First-principles data

[rigid-ion Morse (force field)] rock-salt ZnO (Fm-3m), -0.5% uniaxial strain along [111]: elastic strain energy = 0.215 meV atom⁻¹, σ_uniaxial (tensile > 0) = -1.520 GPa
[r2SCAN] Cl4Cs2F2Ge (#139) (remark: doubtful): hole effective mass (harmonic mean over directions) = 1.637 m_0
[PBEsol] NiCu2Sn4 (C2/m), -1% uniaxial strain along [001]: D(E) averaged from about 0.2 eV below to about 0.2 eV above EF = 0.346 states/eV per atom, elastic strain energy = 0.560 meV atom⁻¹, σ_uniaxial (tensile > 0) = -1.096 GPa
[DD-RSH-CAM+SOC] zircon-type lutetium orthovanadate (#141), -1% strain applied along the [110] axis: calculated VBM–CBM gap = 6.07 eV; vs experimental value: LuVO4 (I41/amd): optical gap = 3.76 eV (at an unstated temperature, by optical absorption, on a single crystal)
[PET-MAD-S 1.6 (machine-learned potential)] Ca2SeS2 (C2/m): atomic volume = 24.0 Å³/atom
[PBEsol] Ca3SSe2 (#164): polarization-averaged long-wavelength refractive index = 2.377, refractive index difference ne − no = -0.005
[r2SCAN] BaHfK2SSe3 (#1) (remark: doubtful): hole effective mass (harmonic mean over directions) = 2.238 m_0
[PBEsol] F6LiTiTl (#149): ΔHf = -3.00 eV atom⁻¹
[MACE-MPA-0 (machine-learned potential)] InGa2N2As (Imm2) (remark: doubtful: it relaxed to a cell whose proportions differ from the given one's by over 8%): atomic volume = 16.4 Å³/atom
[PET-MAD-S 1.6 (machine-learned potential)] CNNb2Ta2 (#156), biaxially strained by -1% in the (0001) plane: lowest q = 0 optical phonon frequency ν_opt (minus sign if imaginary) = 48.82 cm-1
[r2SCAN] ordered Sn0.3Ge0.1Si0.6 (#160), sheared by +3.38% between the [0001] and [11-20] axes (remark: without LO-TO splitting): highest-frequency Γ mode without LO–TO splitting = 464 cm-1
[r2SCAN] AuBrCl3K2 (#38): ΔHf = -1.43 eV atom⁻¹
[HSE06] Hf2Mo (#139), using the Nb2Mo cell parameters: calculated VBM–CBM gap = 0.00 eV
[LDA] K2HSBr (P21/m): average electron effective mass = 0.37 m_0
[r2SCAN] CSi4Sn (#44), at 12 GPa: maximum first-shell bond length around tin = 2.188 Å, volumetric change = -9.574 %
[r2SCAN] CsK2Ag3Sb2 (R-3m), on the lattice of RbK2Ag3Sb2 (remark: without LO-TO splitting): highest-frequency Γ mode without LO–TO splitting = 204 cm-1